Calculated properties

GeSb2Te4, nanosheet | HSEsol | theoretical E_gap 0.60 eV
Sc2TaNbO8 (#5) | LDA | theoretical E_gap 3.27 eV
Cs2S3 (#36) | PBE | theoretical E_gap 1.35 eV
Co4GeSi3 (#4), +4.5% shear strain between [100] and [010] | PBE | theoretical E_gap 0.00 eV
InGa3AlSb5 (#44), -2.4% biaxial strain in the (001) plane | PBE | theoretical E_gap 0.00 eV
Cd2SSe (#123), +1.6% uniaxial strain along [001], other dimensions held | HSEsol | theoretical E_gap 0.25 eV
HfSTe (#156), -1% uniaxial strain along [11-20] | LDA | theoretical E_gap 0.00 eV
SbVAs2Cl2 (#156) | LDA | theoretical E_gap 0.00 eV
Al4AsSb3 (#65), at 6 GPa | PBE | theoretical E_gap 0.00 eV
Mg2STe (#156), -2% biaxial strain in the (0001) plane | HSEsol | theoretical E_gap 2.18 eV
TaNbMoP3 (R3), +1.6% biaxial strain in the (10-10) plane | PBE | theoretical E_gap 0.00 eV
WMoSe2Te2 (#156) | GLLB-SC | theoretical E_gap 0.71 eV
BaSrHfSnO6 (F-43m) | GW (G₀W₀@PBE) | theoretical E_gap 5.75 eV
GaB3N2P2 (#44) | PBE0 | theoretical E_gap 2.92 eV
Sc3Al2N5 (#166) | revTPSS | theoretical E_gap 0.45 eV
Sn3Sb4 (P63/m), at 1.5 GPa | HSE06 | theoretical E_gap 0.00 eV
β-Si3N4 (P63/m) | HSE06 | theoretical E_gap 5.75 eV; vs experiment: Si3N4 (amorphous): band gap = 5.0 eV (298 K)
pyrite-type RuTe2, +3% biaxial strain in the (001) plane, other dimensions held | B3LYP (remark: doubtful: the step to a band edge, which was taken from another method's bands, may not hold here) | theoretical E_gap 1.40 eV; vs experiment: unstrained RuTe2 (Pa-3): band gap = 0.39 eV (single crystal, optical absorption)
Ti3SeS5, nanosheet, on the lattice of Hf3SeS5 | MS2 | theoretical E_gap 0.84 eV
Li2PbMgP2O8 (#147), on the lattice of Li2BaMgP2O8 | HSE06@PBE | theoretical E_gap 6.29 eV
Cd2STe (#156), -0.5% uniaxial strain along [11-20] | HSE06 | theoretical E_gap 0.82 eV
Nb2Mo2SSe7 (#156), -1% biaxial strain in the (0001) plane | optB88-vdW | theoretical E_gap 0.00 eV
TiO2 (#60), on the lattice of SnO2 | revPBE | theoretical E_gap 2.16 eV; vs experiment: TiO2 (Pbcn): band gap = 3.18 eV (powder, nanostructure, valence-loss EELS and UV-VIS diffuse reflectance)
Ga3PAs2 (#119) | PBE | theoretical E_gap 0.58 eV
Zn2SeTe (#156) | PBEsol0 | theoretical E_gap 1.60 eV; vs experiment: ZnSe0.5Te0.5 (alloy, F-43m): band gap = 2.3 eV
Cs6AuCuO2 (#187), +0.5% biaxial strain in the (0001) plane | PBE+D3 | theoretical E_gap 1.51 eV
TaNbC2 (#187), P-6m2 order with 25% unlike pairs | rev-vdW-DF2 | theoretical E_gap 0.00 eV
Ru2Ni2CuAl5 (#10) | PBEsol | theoretical E_gap 0.00 eV
HfSn3O8 (#21) | PBEsol | theoretical E_gap 2.43 eV
GaAl3O6 (R-3), +2% biaxial strain in the (0001) plane | PBE0@PBE | theoretical E_gap 6.48 eV; vs experiment: GaAl3O6 (alloy, R-3c): band gap = 7.88 eV (film, XPS energy-loss onset)
GdLaAg4Sn4 (#99), +2% biaxial strain in the (110) plane, other dimensions held | PBEsol | theoretical E_gap 0.00 eV
rammelsbergite (NiAs2) (#58), -1.6% biaxial strain in the (001) plane | r2SCAN | theoretical E_gap 0.00 eV; vs experiment: unstrained NiAs2 (β, rammelsbergite, marcasite type, Pnnm): band gap = 0.05 eV (ceramic, approximate thermal gap from 400-500 K data, sintered sample, resistivity versus temperature)